First-principles data

cubic RhFe$_4$Cr (space group F$\bar{4}$3m) was studied in SevenNet-0 (machine-learned potential) (remark: without LO-TO splitting), where its top zone-centre optical mode equals 467 1/cm.
hexagonal molybdenum digermanide (space group P6$_2$22) (-0.75% isotropic strain within the (0001) plane) was studied in r2SCAN0, where its mean atomic volume equals 14.5 Å^3/atom. Experiment gives unstrained MoGe2 (Pnma) a volume of 15.65 Å³/atom (diffraction).
cubic BiAgSr$_2$ (space group Pm$\bar{3}$m) was studied in MS2 (remark: doubtful: it includes the strain energy of another functional's geometry), where its total energy with respect to the Fm$\bar{3}$m-ordered phase equals 71.42 meV/atom.
hexagonal PbZnTa$_4$C$_2$ (space group P$\bar{6}$m2) was studied in DFT (LDA), where its density of states within about 0.2 eV of the Fermi energy equals 0.483 states/eV per atom.
tetragonal CuBaSeF (space group P4/nmm) was studied in DFT-PBEsol, where its lowest Γ-point phonon frequency excluding acoustic modes (imaginary reported as negative) equals 23.84 1/cm, its mean high-frequency relative permittivity equals 6.349 and its polarization-averaged long-wavelength refractive index equals 2.520.
Within r2SCAN+D3(BJ), triclinic Zr$_3$S$_2$Te$_2$Se$_2$ (space group P1) (P1 ordering, 53% unlike pairs) is found to have a mean atomic volume of 27.0 Å^3/atom.
Within MACE-MPA-0 (machine-learned potential), tetragonal Zr$_2$Si$_3$C$_5$ (space group I$\bar{4}$m2) is found to have a Hill shear modulus of 39.20 GPa, a VRH-averaged elastic modulus E of 109.5 GPa, an elastic stiffness constant C$_{11}$ of 331.0 GPa, an elastic stiffness constant C$_{12}$ of 40.75 GPa, an elastic stiffness constant C$_{13}$ of 146.4 GPa and an elastic stiffness constant C$_{33}$ of 257.0 GPa.
Within MS2, orthorhombic Ag$_2$Cs$_4$PAs (space group Amm2) (-1.6% isotropic strain within the (100) plane) is found to have a calculated minimum direct energy gap of 1.199 eV.
Sc4RuPd2Zn (space group R-3m) was studied in DFT-r2SCAN, where its density equals 6.595 g/cm^3, its average nearest-neighbor distance ⟨d$_{NN}$⟩ equals 2.778 angstrom, its a-axis length equals 4.624 angstrom, its c-axis lattice parameter equals 22.81 angstrom and its mean Ru-site bond distance (CN = 8) equals 2.795 angstrom.
Within DFT-PBEsol, triclinic GaSeO (space group P1) (remark: doubtful: the k-mesh, or the interpolation on it, may be too coarse) is found to have a lowest Γ-point phonon frequency excluding acoustic modes (imaginary reported as negative) of 43.26 1/cm.
Within SevenNet-0 (machine-learned potential), cubic NbZrF$_6$ (space group Fm$\bar{3}$m) is found to have a lowest Γ-point phonon frequency excluding acoustic modes (imaginary reported as negative) of -36.38 1/cm.
TaWNiAl (space group F-43m) was studied in PET-OMat-S (machine-learned potential), where its polycrystalline P-wave velocity equals 4.604 km s⁻¹, its v$_t$ (polycrystal) equals 2.155 km s⁻¹ and its Debye temperature from elastic wave velocities equals 291.9 K.
Within GAM, hexagonal ZnPd$_4$La (space group P$\bar{6}$m2) is found to have a density of states within about 0.2 eV of the Fermi energy of 0.497 states/eV per atom and a relative energy vs. the Cmmm polymorph of 87.24 meV/atom.
hexagonal Ag$_2$YMg (space group P6$_3$/mmc) was studied in DFT-HSE06, where its density of states within about 0.2 eV of the Fermi energy equals 0.559 states/eV per atom.
Within DFT-PBEsol, trigonal Ni$_2$CoNb$_3$Si$_3$ (space group P3m1) (-0.5% isotropic strain within the (0001) plane) is found to have a strain energy of 0.739 meV/atom and an average of the two in-plane principal stresses (tension taken as positive) of -1.368 GPa.
Within HSE12s, cubic InSr (space group Pm$\bar{3}$m) is found to have a calculated E$_{gap}$ of 0.00 eV.